{"compound": "8H-CSi", "space_group": "P63mc", "system": "+2% biaxial strain parallel to (0001)", "method": "GLLB-SC", "calculated energy band gap [eV]": 2.92, "lab value": "unstrained CSi (8H, P63mc): band gap 2.86 eV (indirect, exciton gap)"}
{"compound": "O8PbSi2W", "space_group": "Pmmm", "method": "revPBE", "remark": "doubtful: it includes the strain energy of another functional's geometry", "ΔEf [eV/atom]": -1.46}
{"compound": "BiGaO3", "space_group": "P63/mmc", "method": "DFT-PBE", "second-order elastic constant C13 [GPa]": 132.5, "second-order elastic constant C33 [GPa]": 196.8, "second-order elastic constant C44 [GPa]": 85.27, "Poisson's ratio from the Hill-averaged bulk and shear moduli": 0.358, "longitudinal acoustic velocity (polycrystalline average) [km/s]": 5.072, "transverse elastic wave velocity in the polycrystal [km/s]": 2.387}
{"compound": "LiPb", "space_group": "P4/mmm", "method": "DFT-PBEsol", "volume [Å³/atom]": 21.6, "lab value": "LiPb (R-3m): volume 22.21 Å³/atom (diffraction)"}
{"compound": "WMo3Ir2Pt2", "space_group": "Pmm2", "system": "+1.2% uniaxial strain along [010]", "method": "DFT-PBEsol", "volume [Å³/atom]": 14.8}
{"compound": "CdO", "space_group": "P63mc", "method": "DFT-PBE", "D_calc [g/cm³]": 6.302, "mean nearest-neighbour distance [angstrom]": 2.222, "cell parameter a [angstrom]": 3.641, "unit cell dimension c [angstrom]": 17.69, "mean bond length between the Cd site and its 4 nearest neighbours [angstrom]": 2.223, "lab value": "CdO (cubic, Fm-3m): density 8.15 g/cm³ (298 K)"}
{"compound": "BaCa2F6", "space_group": "P-3m1", "method": "DFT-PBEsol", "volume [Å³/atom]": 15.4}
{"compound": "CaFMgN", "space_group": "I-4m2", "method": "DFT-PBE", "volume [Å³/atom]": 13.7}
{"compound": "ordered In0.5Ga0.25Al0.25Sb", "space_group": "Pm", "system": "-0.8% biaxial strain parallel to (100)", "method": "DFT-PBEsol", "remark": "doubtful: the gap is so narrow that the bands may be crossed or inverted", "calculated direct band gap [eV]": 0.077}
{"compound": "BeCdZnS3", "space_group": "P3m1", "method": "DFT-PBE", "remark": "without LO-TO splitting", "highest-frequency Γ mode without LO–TO splitting [cm^-1]": 582}
{"compound": "Hf2LaNaO6", "space_group": "I-42m", "system": "-1% biaxial strain parallel to (110)", "method": "DFT-PBE", "volume [Å³/atom]": 13.3}
{"compound": "ordered Mg0.75Cd0.25S0.75Se0.25", "space_group": "Amm2", "method": "PBE+D3(BJ)", "remark": "doubtful: it includes the strain energy of another functional's geometry", "ΔEf [eV/atom]": -1.23}